DFT results

Compound; Space group; Case; Method; Remark; Result; experiment
tetragonal AlGeLa; #109; -; GGA-PBEsol; -; "length of lattice vector a 4.310 angstrom; c 14.73 angstrom; mass density 5.789 g/cc; avg. NN distance r_NN 2.725 angstrom"; a = 4.339, c = 14.821 Å (tetragonal, ordered alpha-ThSi2 derivative, single crystal, 300 K, powder XRD)
cubic AlHfNiRu; #216; -; SCAN; -; "density of electronic states g(E) within roughly 0.2 eV on either side of the Fermi level 0.608 states/eV per atom; Fermi-surface average of v_F 4.305 10⁵ m/s"; -
tetragonal Bi2Co2TiV; #115; using the TiVCo2Sb2 cell parameters; r²SCAN; -; calculated band gap 0.00 eV; -
Nb3Ti2Mo; Amm2; on the lattice of Nb3W2Mo; GGA-PBEsol; -; calculated band gap 0.00 eV; -
cubic InPtZn; #216; -; SCAN; -; average volume per atom 19.0 Å³/atom; -
tetragonal B2Mn2Tb; #139; -; MACE-MPA-0 (machine-learned potential); not the ground state; "VRH shear modulus G 79.85 GPa; Young's modulus E in the Hill approximation 196.0 GPa; single-crystal elastic constant C11 236.0 GPa; single-crystal elastic constant C12 103.8 GPa; single-crystal elastic constant C13 66.37 GPa; single-crystal elastic constant C33 163.7 GPa"; -
rhombohedral Cu2In4Ni; #166; +3% (0001) biaxial strain; GGA-PBEsol; doubtful; E(ε) − E(0) 9.668 meV atom⁻¹; -
alpha-quartz O2Si; #154; under 8 GPa; PET-OMat-S (machine-learned potential); -; average volume per atom 11.4 Å³/atom; O2Si (P3221) at ambient pressure: volume 12.54 Å³/atom (diffraction)